First-principles data

## KFeO2 [Pbca]
revPBE results
site-resolved spin magnetic moment of Fe: 3.27 μB
expt.: ordered moment = 3.91 μB (for Fe)

## spinel Fe<sub>2</sub>GeO<sub>4</sub>
DFT (r2SCAN) results
site-resolved spin magnetic moment of Fe: 3.48 μB
expt.: ordered moment = 3 μB (for Fe, give or take 0.1, in a non-coplanar order with six propagation vectors, by neutron diffraction, on a single crystal)

## FeSi<sub>2</sub> [Cmce, No. 64]
LAK results
site-resolved spin magnetic moment of Fe: 0.00 μB